Calculated properties

Crystal, Symmetry, Case, measured, Theory, Remark, Result
HgSe, P3221, +1.6% uniaxial strain along [1-100], unstrained HgSe (F-43m): band gap = 0.0 eV (zero-gap material), LDA, -, theoretical minimum direct band gap 1.230 eV
Rb3TaSe3Te, Cmc21, -, -, HSE06, -, theoretical minimum direct band gap 2.711 eV
C9H7N3OTe, P-1, -, -, HSE06+D3, -, theoretical minimum direct band gap 2.725 eV; m_h* (harmonic average over directions) 2.197 m_e
C6H8Cl2N2Pt, P2/c, -, -, HSE12s+SOC, -, theoretical minimum direct band gap 3.295 eV
AgGaTe2, I-42d, "ε_[110] = +1%, uniaxial", unstrained AgGaTe2 (I-42d): band gap = 1.32 eV, HSE06, -, theoretical minimum direct band gap 1.177 eV; m_h* (harmonic average over directions) 0.212 m_e; strain-induced change in total energy 0.458 meV per atom; stress along the uniaxial loading direction (positive for tension) 0.494 GPa
Sn3S4Se2, -, "sheet, +3% in-plane biaxial strain", -, PBEsol+D3, -, theoretical minimum direct band gap 1.138 eV
C6H10Cl4N4Pt, P-1, -, -, rVV10, -, theoretical minimum direct band gap 2.178 eV
Y4LaIn3O12, P-1, -, -, GW (G0W0@r²SCAN), -, theoretical minimum direct band gap 4.686 eV
Li3NbO8, I-42m, -, -, HSE06, -, theoretical minimum direct band gap 4.639 eV; Voigt–Reuss–Hill shear modulus 30.20 GPa; Hill-averaged Young's modulus 76.35 GPa; C11 154.4 GPa; C12 38.05 GPa; C13 20.01 GPa
C5FeSe5, C2/c, -, -, HSE06, -, theoretical minimum direct band gap 2.419 eV; m_h* (harmonic average over directions) 1.072 m_e
BaTiV2O8, P-3m1, -, -, PBEsol, -, theoretical minimum direct band gap 2.273 eV
In7GaSe5S3, P3m1, -, -, r²SCANh, -, theoretical minimum direct band gap 1.280 eV
Rb6H4ClF, C2/m, -, -, evGW0@r²SCAN, -, theoretical minimum direct band gap 6.155 eV
ordered Hf0.75Zr0.25O2, Cmmm, -, -, DD-r²SCANH, -, theoretical minimum direct band gap 5.770 eV
Hg3Be5S7Se, P3m1, -, -, CAM-B3LYP, -, theoretical minimum direct band gap 4.089 eV
C38H22, P2_1/c, -, -, rMS-RPBEl, -, theoretical minimum direct band gap 1.568 eV
alpha-V2O5, Pmmn, "+3% shear, axes [001] and [010]", "unstrained V2O5 (Pmmn): smallest direct gap = 2.3 eV (powder, diffuse reflectance)", HSE06, doubtful: it relaxed to a cell whose proportions differ from the given one's by over 8%, theoretical minimum direct band gap 4.011 eV; strain-induced change in total energy 0.815 meV per atom; shear stress 0.636 GPa
ordered PbSe0.75Te0.25, P4mm, -, -, HSE06, -, theoretical minimum direct band gap 0.561 eV
Cd2Hg3S3Se2, Imm2, -, -, GW (G0W0@r²SCAN), -, theoretical minimum direct band gap 0.365 eV
In3GaPAs3, P3m1, "+1.5% (0001) biaxial strain, out-of-plane dimension fixed", -, HSE06, -, theoretical minimum direct band gap 0.443 eV
delafossite ScAgO2, R-3m, -, -, B3PW91, -, theoretical minimum direct band gap 4.545 eV
TaVP2O10, P4mm, at 2 GPa, -, WC, -, theoretical minimum direct band gap 1.798 eV
KNaCdSnS4, I-4, "+0.75% shear, axes [100] and [001]", -, HSE06, -, theoretical minimum direct band gap 3.107 eV; m_h* (harmonic average over directions) 0.976 m_e; strain-induced change in total energy -0.736 meV per atom; shear stress 0.117 GPa
Cs2AlGaC4O12, P-1, "ε_[100] = +2%, uniaxial", -, HSE06, -, theoretical minimum direct band gap 6.097 eV; median optical transition energy E_med 14.75 eV
Ga4SiC4, P6_3mc, "biaxial ε_∥ = -0.75%, (0001) plane", -, LDA, -, theoretical minimum direct band gap 1.946 eV
RbAgSiBr6, P312, -, -, rMS-RPBEl, -, theoretical minimum direct band gap 2.074 eV
Zr3TeSeS4, -, sheet, -, HSE06@PBE, -, theoretical minimum direct band gap 2.175 eV
SiBi4Se7, P-3m1, "biaxial ε_∥ = -3%, (0001) plane", -, SCAN0, -, theoretical minimum direct band gap 1.568 eV
AgAlS2, R3m, -, "AgAlS2 (chalcopyrite, I-42d): band gap = 3.13 eV", HSE06, -, theoretical minimum direct band gap 2.825 eV; median optical transition energy E_med 7.134 eV
CuCa2GaTe4, I-42m, -, -, HSE06, -, theoretical minimum direct band gap 1.769 eV
Sr2Ta2O7, Cmc2_1, "biaxial ε_∥ = +1%, (001) plane", unstrained Sr2Ta2O7 (Cmcm): band gap = 4.55 eV (powder), M06-SX, -, theoretical minimum direct band gap 4.930 eV
C2N2S2Se, Pnma, at 1.5 GPa, -, HSE06+D3(BJ), -, theoretical minimum direct band gap 3.431 eV; m_h* (harmonic average over directions) 1.722 m_e